DFT results

r²SCAN, for the best-conducting or the mean polarisation predicts that GeLiPt [P6₃/mmc] (remark: above a zero of ε1 at 4.34 eV that is too damped to count) has an energy of the lowest plasmon for the best-conducting or the mean polarisation of 17.85 eV.

r2SCAN predicts that the (110) surface of Hf2Zn [I4/mmm] has a surface energy of 2.02 J/m².

HSE06 predicts that cubic strontium titanate has a theoretical band gap of 3.36 eV. Experimentally, SrTiO3 (Pm-3m) has a band gap of 3.2 eV (powder, photoelectrochemical photocurrent spectrum).

r2SCAN predicts that the (101̄1) Ga₃RuZr₂ surface [P6₃/mmc] has a surface energy of 1.75 J/m².

r2SCAN gives YIr2P [Pnma] a net moment of 0.00 μB per atom.

GW (G0W0 from r²SCAN) gives AlCOSc [P6₃mc] a theoretical band gap of 2.58 eV.

r2SCAN predicts that CoFeZr₄ [I422] has a shear modulus of 31 GPa and a Young's modulus of 86 GPa.

the bands' velocities (r²SCAN, with PBEsol's spin-orbit correction) predicts that BiSc₃Te₂ [P6₃/mmc] (spin-orbit: if heavy) has a plasma energy in r2SCAN, with any correction for spin-orbit coupling of 2.73 eV.

r²SCAN+U gives O₆P₂V [C2/c] an energy of formation of -2.44 eV per atom.

r²SCAN+rVV10 predicts that As₃In₄P [P4̄3m] has a shear modulus of 30 GPa and a Young's modulus of 77 GPa.

anisotropic Eliashberg theory in PBEsol predicts that B₄HfV [P6/mmm] has a superconducting temperature by anisotropic Eliashberg theory of 0.1 K.

phonons at Γ and the response to a field (r²SCAN+rVV10) gives S₄Sc₂Sr [Pnma] a static permittivity, as AMSET was given it of 16.4 and a polar phonon's effective energy of 43 meV.

r²SCAN+rVV10 gives La11Ni4Zn9 [Cmmm] (remark: the magnetic order is undecided) a largest atomic moment of 0.07 μB, a magnetisation of 0.01 T, a size of the spin polarisation at Fermi level of 2 % and a lead of parallel spins over the best other order of 1 meV per magnetic atom.

r2SCAN predicts that NiIrB [P21/m] has a spin polarisation of the current, negative for the minority spin of 0.00 %, a lowest plasma frequency of any direction of 4.25 eV, a highest plasma frequency of any direction of 6.82 eV, a resistivity times mean free path of 8.2 10⁻¹⁶ Ω m², a resistivity times mean free path, along the best axis of 6.1 10⁻¹⁶ Ω m² and a resistivity times mean free path, along the worst axis of 12.3 10⁻¹⁶ Ω m².

r2SCAN predicts that baddeleyite-type tantalum oxynitride has a bulk modulus of 292 GPa.

r2SCAN gives FePt₈ [P1̄] an energy of formation of -0.13 eV per atom.

r²SCAN, from the elastic constants predicts that dithallium tritelluride [C2/c] has a longitudinal sound speed of a polycrystal of 2.10 km/s, a shear sound speed of a polycrystal of 1.08 km/s and a Debye temperature from the elastic constants of 110 K.

HSE06 predicts that BaSrZnWO6 [F-43m] has a theoretical band gap of 4.52 eV. Measurements on BaSrZnWO6 (Fm-3m) find a band gap of 3.5 eV (powder, 295 K, diffuse reflectance).

r2SCAN predicts that the (100) surface of ThRe2Al10 [Cmcm] has a surface energy of 1.54 J/m².

r2SCAN gives BaCsNbS₄ [P2₁/m] a density of 3.43 g/cm³, an energy above competing phases of 10 meV/atom and a cohesive energy of 4.71 eV/atom.

r²SCAN, from the Fermi surface gives ThCu4Al8 [I4/mmm] a mean plasma frequency of 4.28 eV.

r²SCAN+rVV10 gives IrPSe4 [P2/m] a volume of 21.5 Å³ per atom.

r²SCAN with independent particles and HSE06's gap, at long wavelengths gives orthorhombic barium indate a long-wave birefringence by independent particles of 0.079 and a long-wave refractive index by independent particles of 1.98.

r²SCAN+rVV10 gives Bi₄GaTe₇ [P3̄m1] a plasma frequency along a of 1.26 eV, a plasma frequency along b of 1.26 eV, a plasma frequency along c of 0.95 eV and a highest plasma frequency of any direction of 1.26 eV.

HSE06 gives ThO2 [Fm-3m] a theoretical least direct gap of 6.23 eV, a theoretical band gap with spin-orbit coupling of 6.11 eV, a density of 10.09 g/cm³ and an energy above competing phases of -356 meV/atom. Experiment gives it a band gap of 5.4 eV (fluorite (cubic), single crystal, spectroscopic ellipsometry), a band gap of 5.5 eV (approximate) and a density of 9.86 g/cm³ (298 K).

r²SCAN+rVV10 gives pyroxene-type BiGaO₃ a volume of 13.7 Å³ per atom.

r2SCAN predicts that Ba4Nb3O10 [I4/mmm] has a volume of 14.8 Å³ per atom.

r²SCAN, from the optical spectrum predicts that FeB-type hafnium monoboride [Pnma] has a plasma energy of the free electrons of 4.85 eV.

r2SCAN predicts that CrV₂W [Immm] has a net moment of 0.00 μB per atom.

Boltzmann equation in PET-OMat, on a structure that the potential relaxed and DFT didn't predicts that defect chalcopyrite cobalt thiogallate (temperature: 300, grain: 50) (remark: without scattering by spins) has a mean lattice thermal conductivity at 300 K by the Boltzmann equation in a learned potential of 12.34 W/(m K), a lattice thermal conductivity in its best direction at 300 K by the Boltzmann equation in a learned potential of 14.58 W/(m K), a lattice thermal conductivity in its worst direction at 300 K by the Boltzmann equation in a learned potential of 11.22 W/(m K), a ratio of the best direction's lattice thermal conductivity to the worst's at 300 K by the Boltzmann equation in a learned potential of 1.30, a mean lattice thermal conductivity with one isotope of each element at 300 K by the Boltzmann equation in a learned potential of 12.51 W/(m K) and a lattice thermal conductivity along a at 300 K by the Boltzmann equation in a learned potential of 11.22 W/(m K).

AMSET without the carriers' screening of phonons (r²SCAN's bands fitted to HSE06's, with spin-orbit coupling) gives Cd4Te3Se [Pmm2] a mobility of electrons at 300 K by AMSET of 546 cm²/(V s), a peak power factor with electrons at 300 K by AMSET of 3.0 μW/(cm K²), a Seebeck coefficient with 10¹⁹ electrons per cm³ at 300 K by AMSET of -74 μV/K, a peak figure of merit with electrons at 300 K for an assumed lattice of 0.08, a mobility of electrons at 300 K by AMSET along the second-best axis of 544 cm²/(V s) and a rate at which polar phonons scatter electrons in the pure crystal at 300 K of 29.3 per ps.

r2SCAN gives DyFeTc [Imma] (remark: 4f moments left out) a largest atomic moment of 2.80 μB, a magnetisation of 0.00 T, a size of the spin polarisation at Fermi level of 0.00 % and a lead of parallel spins over the best other order of -4 meV per magnetic atom.